compound & symmetry & case & observed & method & remark & ΔE$_f$ [eV per atom] \\
\hline
GeSb2SeTe3 & R3m & - & - & DFT-LDA & doubtful: it includes the strain energy of another functional's geometry & -0.11 \\
MoW$_2$Nb & #99 & - & - & WC & doubtful: it includes the strain energy of another functional's geometry & -0.07 \\
AgCuCl2 & R-3m & - & - & r2SCAN meta-GGA & doubtful: it includes the strain energy of another functional's geometry & -0.50 \\
WHfLi$_2$O$_6$ & #146 & - & - & DFT (PBE) & - & -2.60 \\
Ga$_4$BAs$_5$ & #160 & - & - & LAK & doubtful: it includes the strain energy of another functional's geometry & -0.27 \\
Sc$_2$LaSbO$_6$ & #155 & - & - & AM05 & doubtful: it includes the strain energy of another functional's geometry & -2.81 \\
RbCdI3 & P63mc & - & - & DFT-LDA & - & -1.24 \\
WOS & #65 & - & - & PW91 & doubtful: it includes the strain energy of another functional's geometry & -1.04 \\
ordered In$_{0.25}$Ga$_{0.75}$Sb & #121 & ordered, space group Fmm2 & - & PET-OMat-S (machine-learned potential) & - & -0.12 \\
ordered MoS$_{0.5}$Se$_{1.5}$ & - & isolated sheet & - & PET-OMAD-S (machine-learned potential) & - & -0.77 \\
Mn$_2$Sb & #189 & - & Mn2Sb (P4/nmm): formation enthalpy = -27.6 kJ/mol (powder, 298 K, high-temperature direct synthesis calorimetry) & DFT (PBEsol) & doubtful: it includes the strain energy of another functional's geometry & 0.28 \\
CdGeS$_2$ & #140 & - & - & DFT-LDA & doubtful: it includes the strain energy of another functional's geometry & -0.11 \\
MnCs$_2$S$_2$ & #72 & - & - & revPBE & - & -1.19 \\
Pt$_3$CoHf$_2$Si$_4$ & #21 & - & - & PET-OMat-S (machine-learned potential) & - & -0.76 \\
In2GaP2As & Imm2 & - & - & DFT (PBE) & doubtful: it includes the strain energy of another functional's geometry & -0.28 \\
CrWTe$_4$ & #187 & - & - & DFT (PBE) & doubtful: it includes the strain energy of another functional's geometry & -0.10 \\
La2MnCoGa2 & P4/nmm & - & - & DFT (PBE) & - & -0.35 \\
In$_2$Ti$_4$BO & #164 & - & - & r2SCAN meta-GGA & - & -0.96 \\
Mo$_5$ZrN$_6$ & #12 & - & - & DFT (PBEsol) & - & -0.79 \\
MoW$_2$N$_3$ & #187 & - & - & DFT (PBEsol) & - & -0.37 \\
Ta2O5 & Pmmn & - & Ta2O5 (phase not stated): formation enthalpy = -489 kcal/mol (298 K) & DFT (PBE) & doubtful: it includes the strain energy of another functional's geometry & -2.94 \\
ordered SnSr$_{0.5}$Ca$_{0.5}$Ti$_2$O$_6$ & #139 & - & - & r2SCAN meta-GGA & doubtful: it includes the strain energy of another functional's geometry & -2.88 \\
ScCd2InO5 & P63/mmc & - & - & SevenNet-0 (machine-learned potential) & - & -1.81 \\
SnTiCa$_2$O$_6$ & #25 & - & - & DFT (PBEsol) & doubtful: it includes the strain energy of another functional's geometry & -2.67 \\
SnSTe & #160 & - & - & DFT (PBEsol) & - & -0.05 \\
GaAg$_6$Sb & #25 & - & - & PET-OMAD-S (machine-learned potential) & - & 0.00 \\
Zn$_2$MgS$_2$Se & #156 & - & - & vdW-DF-C09 & - & -0.98 \\
Pd$_3$PtGe$_2$Sn$_2$ & #6 & - & - & SevenNet-l3i5 (machine-learned potential) & - & -0.49 \\
ordered InSe$_{0.5}$S$_{0.5}$ & #187 & - & - & r2SCAN+D3(BJ) & doubtful: it includes the strain energy of another functional's geometry & -0.71 \\
GaIn$_2$As$_2$Sb & #44 & - & - & PET-OMat-S (machine-learned potential) & - & -0.21 \\
BiAs & #160 & - & - & r2SCAN+D3(BJ) & doubtful: it includes the strain energy of another functional's geometry & -0.04 \\
AlRu$_3$ & #71 & - & - & r2SCAN+rVV10 & doubtful: it includes the strain energy of another functional's geometry & -0.16 \\